C8H2Cl4O4 (C2/m, #12) (at 4.5 GPa) was studied in DD-r²SCANH, where its computed minimum direct band gap equals 5.501 eV. Within hybrid DFT (HSE06), MgNa4Si2Se6 (C2, #5) is found to have a computed minimum direct band gap of 3.840 eV. Measurements on MgNa4Si2Se6 (C2) find a band gap of 2.85 eV (UV-vis-NIR diffuse reflectance).